Task: estimate the r2SCAN+rVV10 result for Rb2AuBi (Cmcm).
Answer: atomic volume 38.2 Å^3/atom

Task: estimate the DFT-PBE result for monoclinic Ca₂CoReO₆ (P2₁/c, monoclinic).
Answer: magnetization M 0.00 Bohr magnetons per atom

Q: What does DFT-PBE give for NaB12 (Fm-3m)?
A: The crystal density is 2.42 g/cc, the energy relative to competing phases is 157 meV per atom, the cohesive energy (E_coh) is 5.75 eV/atom and the N(EF) is 0.38 per eV per atom.

Task: estimate the r2SCAN+rVV10 result for monoclinic GaTcI₃Cl₄ (P2₁/m, monoclinic).
Answer: formation enthalpy -0.80 eV/atom

Task: estimate the DFT-r2SCAN result for tetragonal AuInGa (P4/nmm, tetragonal).
Answer: G-modulus 23 GPa and Young modulus 62 GPa

Task: estimate the DFT-HSE06 result for monoclinic BaLaLuBe₂O₆ (Cm, monoclinic).
Answer: calculated direct band gap 5.06 eV

Task: estimate the DFT-PBE result for orthorhombic LiHS (lithium bisulfide) (Ama2, orthorhombic).
Answer: magnetization M 0.00 Bohr magnetons per atom

Q: What does DFT-r2SCAN give for orthorhombic Li₂Ni₃F₁₂ (Cmm2, orthorhombic)?
A: The calculated bandgap is 0.62 eV.

Task: estimate the HSEsol result for rhombohedral Li₃LaO₃ (R3̄, rhombohedral).
Answer: formation enthalpy -2.41 eV/atom

Task: estimate the DFT-PBE result for monoclinic TlBSe₃ (Cc, monoclinic).
Answer: atomic volume 26.3 Å^3/atom
When TlBSe3 (Cc) is measured, the volume is 24.00 Å³/atom (diffraction).

Q: What does DFT-HSE06 give for rhombohedral K₃Ag₃P₂ (R3̄m, rhombohedral)?
A: The formation enthalpy is -0.37 eV/atom.

Task: estimate the DFT-HSE06 result for ThNbSCl7 (P-1).
Answer: calculated bandgap 2.71 eV

Task: estimate the r2SCAN+rVV10 result for tetragonal PdB₂S₄ (I4/m, tetragonal).
Answer: atomic volume 16.2 Å^3/atom

Q: What does DFT-HSE06 give for CaAlCH (P3m1)?
A: The formation enthalpy is -0.26 eV/atom.

Task: estimate the r2SCAN+D3 result for triclinic NSO₃F₃ (P1, triclinic).
Answer: calculated direct band gap 3.73 eV

Task: estimate the DFT-r2SCAN result for monoclinic CaNiSn (P2₁/c, monoclinic).
Answer: magnetization M 0.00 Bohr magnetons per atom